{"compound": "Sc2FeVO6", "space_group": "R3", "system": "-0.8% biaxial strain in the (0001) plane", "method": "r2SCAN meta-GGA", "calculated E_g [eV]": 0.00}
{"compound": "chalcopyrite ZnSnSb₂", "system": "uniaxially strained by +2.4% along [110]", "method": "HISS", "mean atomic volume [Å³ per atom]": 31.5}
{"compound": "Pb₄SO₃", "space_group": "P4̄3m, No. 215", "method": "MACE-MPA-0 (machine-learned potential)", "mean atomic volume [Å³ per atom]": 25.5}
{"compound": "VNi₂Sn", "space_group": "P2₁/m, No. 11", "method": "r2SCAN meta-GGA", "calculated E_g [eV]": 0.00}
{"compound": "BAl₃P₃As", "space_group": "P3m1, No. 156", "method": "HSE06 hybrid DFT", "bulk elastic modulus [GPa]": 94}
{"compound": "ordered Cd₀.₇₅Zn₀.₂₅S₀.₅Te₀.₅", "space_group": "R3m, No. 160", "system": "(0001) biaxial strain, ε = +1%", "method": "HSE06 hybrid DFT", "calculated E_g [eV]": 1.00}
{"compound": "C₁₀O₁₀Mn₂", "space_group": "C2/c, No. 15", "method": "vdW-DF2", "calculated E_g [eV]": 2.80}
{"compound": "AlRhH₆", "space_group": "R3̄m, No. 166", "method": "DFT (PBEsol)", "N(E) within ~0.2 eV of E_F [states/eV per atom]": 0.141}
{"compound": "Rb₂UO₄", "space_group": "I4/mmm, No. 139", "method": "HSE06 hybrid DFT", "calculated E_g [eV]": 3.87}
{"compound": "CaCuAs", "space_group": "P6̄m2, No. 187", "method": "r2SCAN meta-GGA", "lowest zone-centre optic mode frequency (negative when imaginary) [cm-1]": 108.6}
{"compound": "BiS2", "space_group": "C2/m", "system": "at 4 GPa", "method": "HSE06 hybrid DFT", "calculated E_g [eV]": 1.61, "measured": "BiS2 (monoclinic high-pressure phase, C2/m): band gap 1.1 eV (powder, UV-Vis-NIR spectroscopy)"}
{"compound": "V₂Co₄PtGeSi₄", "space_group": "I4mm, No. 107", "system": "5 GPa", "method": "PET-OMat-S (machine-learned potential)", "mean atomic volume [Å³ per atom]": 11.7}
{"compound": "AlB2-type NbB₂", "space_group": "P6/mmm, No. 191", "method": "HSE06 hybrid DFT", "bulk elastic modulus [GPa]": 310}
{"compound": "Ca₃YPt₄", "space_group": "I4/mmm, No. 139", "method": "optB88-vdW", "N(E) within ~0.2 eV of E_F [states/eV per atom]": 0.309}
{"compound": "alpha-Sr₂CrO₄", "space_group": "I4/mmm, No. 139", "system": "magnetic moments in a 120° spiral", "method": "r2SCAN meta-GGA", "total magnetic moment per atom [μ_B/atom]": 0.00}
{"compound": "B4 MgS", "system": "starting from the wurtzite structure", "method": "GW (G0W0 from PBE)", "calculated direct gap E_g,dir [eV]": 4.926}
{"compound": "C4H4Cl2", "space_group": "P-1", "system": "at 3 GPa", "method": "evGW@r²SCAN", "calculated E_g [eV]": 5.17}
{"compound": "RhFe₇", "space_group": "Fm3̄m, No. 225", "method": "r2SCAN meta-GGA", "calculated E_g [eV]": 0.00}
{"compound": "Co2AgCu", "space_group": "I-4m2", "method": "HSEsol", "remark": "doubtful: the cells may be in different spin or electronic states, so their differences needn't come from the stated change", "total magnetic moment per atom [μ_B/atom]": 0.99}
{"compound": "Pt3Te2", "space_group": "Cmcm", "method": "rSCAN", "N(E) within ~0.2 eV of E_F [states/eV per atom]": 0.523}
{"compound": "Pt₄Ni₅", "space_group": "I4/mmm, No. 139", "method": "DFT (PBEsol)", "cell length a [Å]": 7.805, "unit cell dimension c [Å]": 3.716, "density [g/cm^3]": 15.75, "average nearest-neighbor distance [Å]": 2.515}
{"compound": "Zr₂WReS₈", "space_group": "Pmm2, No. 25", "system": "+1.5% shear deformation between [100] and [001]", "method": "HSE06 hybrid DFT", "N(E) within ~0.4 eV of E_F [states/eV per atom]": 0.197}
{"compound": "URuGa₅", "space_group": "P4/mmm, No. 123", "method": "DFT-LDA", "N(E) within ~0.4 eV of E_F [states/eV per atom]": 0.889, "largest on-site spin moment [Bohr magnetons]": 1.438}
{"compound": "LiO", "space_group": "Cmce, No. 64", "method": "PET-OMat-S (machine-learned potential)", "mean atomic volume [Å³ per atom]": 9.1, "measured": "LiO (P63/mmc): volume 8.37 Å³/atom (diffraction)"}
{"compound": "ordered LaNiSn₀.₅Si₀.₅As", "space_group": "P4mm, No. 99", "system": "(001) biaxial strain, ε = -1%", "method": "DFT-LDA", "N(E) within ~0.2 eV of E_F [states/eV per atom]": 0.596}
{"compound": "Nb₂Co₃NiSi₄", "space_group": "P4̄m2, No. 115", "method": "DFT (PBEsol)", "E_form [eV/atom]": -0.63}
{"compound": "Ba₂Rh₂Zn", "space_group": "R3̄m, No. 166", "method": "DFT (PBEsol)", "mean atomic volume [Å³ per atom]": 31.8}
{"compound": "Ca₄PSe₂Cl", "space_group": "I4/mmm, No. 139", "method": "SCAN+rVV10", "mean atomic volume [Å³ per atom]": 25.3}
{"compound": "Cu₈In₂SnPbSb₄", "space_group": "Cmmm, No. 65", "method": "r2SCAN meta-GGA", "mean atomic volume [Å³ per atom]": 19.8}
{"compound": "BaRhCoSn₂", "space_group": "P4/nmm, No. 129", "method": "HSE06 hybrid DFT", "calculated E_g [eV]": 0.00}
{"compound": "CaIn₂", "space_group": "P6₃/mmc, No. 194", "system": "(112̄0) plane strained biaxially by +4.5%, remaining dimensions unchanged", "method": "DFT (PBEsol)", "N(E) within ~0.2 eV of E_F [states/eV per atom]": 0.199, "strain-induced change in total energy [meV/atom]": 29.19, "average in-plane stress (tensile positive) [GPa]": 3.556}
{"compound": "Ti3Ag3Au", "space_group": "Amm2", "method": "DFT (PBEsol)", "N(E) within ~0.4 eV of E_F [states/eV per atom]": 0.650, "spin polarisation of the electronic states near the Fermi level [%]": 8.28, "largest on-site spin moment [Bohr magnetons]": 0.402, "energy difference ΔE with respect to the Cmcm arrangement having 56% dissimilar-atom pairs [meV/atom]": 0.007}